At the MACE-MPA-0+D3(BJ) (machine-learned potential) level, lutetium tantalate (space group Cmc2₁, orthorhombic) shows a cell volume per atom of 13.1 Å³ per atom. Measurements on LuTaO4 (P2/c) find a volume of 11.92 Å³/atom (diffraction). According to DFT-PBEsol, silica (space group P6₃22, hexagonal) ([0001] axis strained uniaxially by +0.8%) has a cell volume per atom of 15.9 Å³ per atom. In the lab, unstrained SiO2 (P3121) shows a volume of 12.56 Å³/atom (diffraction). According to hybrid DFT (HSE06), the Al-Cu compound Al₃Cu₂ (space group I4/mmm, tetragonal) (external pressure of 4 GPa) has a cell volume per atom of 13.8 Å³ per atom. At the hybrid DFT (HSE06) level, Ba2BiTaO6 (space group C2/m) shows a cell volume per atom of 15.7 Å³ per atom. According to DFT-PBEsol, the Hf-Mo-Au compound Hf₂MoAu (space group P4/mmm, tetragonal) has a cell volume per atom of 18.3 Å³ per atom. According to hybrid DFT (HSE06), AuSn2 (space group Pnnm) (+1.5% biaxial strain in the (010) plane) has a cell volume per atom of 25.8 Å³ per atom. In experiments on unstrained AuSn2 (Pbca), the volume is 23.72 Å³/atom (diffraction). According to hybrid DFT (HSE06), Ti₃NbCN₃ (space group P4mm, tetragonal) has a cell volume per atom of 9.8 Å³ per atom. At the DFT (r2SCAN) level, BaSr₅SSe₃Te₂ (space group Cm, monoclinic) shows a cell volume per atom of 33.5 Å³ per atom. At the DFT (r2SCAN) level, Zr3Sn (space group P63/mmc) shows a cell volume per atom of 22.3 Å³ per atom. As measured, Zr3Sn (Pm-3n) has a volume of 22.31 Å³/atom (diffraction). At the BEEF-vdW level, the Ca-Au-Ag-Zn compound CaAu₂AgZn₂ (space group P3̄m1, trigonal) shows a cell volume per atom of 20.4 Å³ per atom. According to DFT (LDA), the Mo-Al compound MoAl₅ (space group R3̄c, rhombohedral) has a cell volume per atom of 14.9 Å³ per atom. As measured, it has a volume of 15.47 Å³/atom (diffraction). At the hybrid DFT (HSE06) level, MgCu2In2S5 (space group Cm) shows a cell volume per atom of 21.8 Å³ per atom. According to SevenNet-0 (machine-learned potential), Cd5ZnS4Se2 (space group Pmm2) has a cell volume per atom of 26.3 Å³ per atom. According to PET-OMAD-S+D3(BJ) (machine-learned potential), the hafnium tin oxide Hf₃SnO₈ (space group P4̄3m, cubic) has a cell volume per atom of 10.7 Å³ per atom. At the DFT (r2SCAN) level, the Ba-In compound Ba₅In (space group P4/mmm, tetragonal) (+1.2% biaxial strain parallel to (100)) shows a cell volume per atom of 58.5 Å³ per atom. According to BEEF-vdW, sulfur dioxide (space group Aea2, orthorhombic) has a cell volume per atom of 20.7 Å³ per atom. Measurements on it find a volume of 18.45 Å³/atom (143 K, diffraction).